Fe8Mn2C (#65)
functional: r2SCAN
average volume per atom: 11.5 Å³/atom

Cs2CeI4Cl2 (I4/mmm)
functional: r²SCAN+rVV10
average volume per atom: 41.7 Å³/atom

AgRuPu2 (#123)
functional: PBE
average volume per atom: 21.7 Å³/atom

BiLi3N2 (#8)
functional: r2SCAN
average volume per atom: 15.7 Å³/atom

Li4Tl2BiSb (P4/mmm)
functional: PBE
average volume per atom: 22.6 Å³/atom

TiCs2S4 (#20)
functional: r²SCAN+rVV10
average volume per atom: 28.4 Å³/atom

half-Heusler PdLuSb
functional: r2SCAN
average volume per atom: 22.7 Å³/atom

Os5CeB3 (#6)
functional: r2SCAN
average volume per atom: 13.2 Å³/atom

pyrochlore lutetium pyrogermanate (#227)
functional: r2SCAN
average volume per atom: 10.7 Å³/atom
experimental value: Lu2Ge2O7 (P41212): volume 12.43 Å³/atom (diffraction)

ZnPd6Pm (#225)
functional: r2SCAN
average volume per atom: 16.3 Å³/atom

W2Sr2Ba2Rb2O11 (#5)
functional: r2SCAN
average volume per atom: 16.3 Å³/atom

SnTh4I4 (#72)
functional: r²SCAN+rVV10
average volume per atom: 35.9 Å³/atom

MnLaSbO (#129)
functional: PBE
average volume per atom: 21.3 Å³/atom

MnRbClF4 (#123)
functional: r²SCAN+U
average volume per atom: 19.1 Å³/atom

tungsten hexachloride (#8)
functional: r²SCAN+D4
average volume per atom: 26.4 Å³/atom
experimental value: WCl6 (R-3): volume 25.50 Å³/atom (diffraction)

Rb2ThI6 (Fm-3m)
functional: r²SCAN+rVV10
average volume per atom: 46.4 Å³/atom

KCr2H6 (I41/amd)
functional: r2SCAN
average volume per atom: 10.5 Å³/atom

zircon-type CrLuO4
functional: r2SCAN
average volume per atom: 12.6 Å³/atom
experimental value: volume 12.71 Å³/atom (diffraction)

GaCsH4 (#62)
functional: r2SCAN
average volume per atom: 19.3 Å³/atom

CuAu-I-type platinum manganese
functional: PBE
average volume per atom: 14.6 Å³/atom
experimental value: volume 14.66 Å³/atom (diffraction)

vanadium pentoxide (#129)
functional: r²SCAN+U
average volume per atom: 13.0 Å³/atom
experimental value: V2O5 (Pmmn): volume 12.80 Å³/atom (292 K, diffraction)

Au2YLaSi2 (#187)
functional: r2SCAN
average volume per atom: 21.9 Å³/atom

In3ZnTi5 (#193)
functional: PBE
average volume per atom: 18.5 Å³/atom

titanium trichloride (#2)
functional: r²SCAN+U+rVV10
average volume per atom: 24.1 Å³/atom
experimental value: TiCl3 (R-3): volume 24.04 Å³/atom (diffraction)

beryllium tetrafluoroborate (#122)
functional: r2SCAN
average volume per atom: 15.0 Å³/atom

YCI (C2/m)
functional: r²SCAN+rVV10
average volume per atom: 24.5 Å³/atom
experimental value: volume 24.03 Å³/atom (diffraction)

K5RbO3 (#166)
functional: r2SCAN
average volume per atom: 23.2 Å³/atom

Si7C4N4 (#156)
functional: r2SCAN
average volume per atom: 10.4 Å³/atom

K2MnF5 (P-1)
functional: PBEsol
average volume per atom: 16.1 Å³/atom

InKCs4Te4 (#82)
functional: r²SCAN+rVV10
average volume per atom: 49.4 Å³/atom

AuBi3Se2 (#164)
functional: r²SCAN+D4
average volume per atom: 28.0 Å³/atom

MnS3 (#193)
functional: PBE
average volume per atom: 18.2 Å³/atom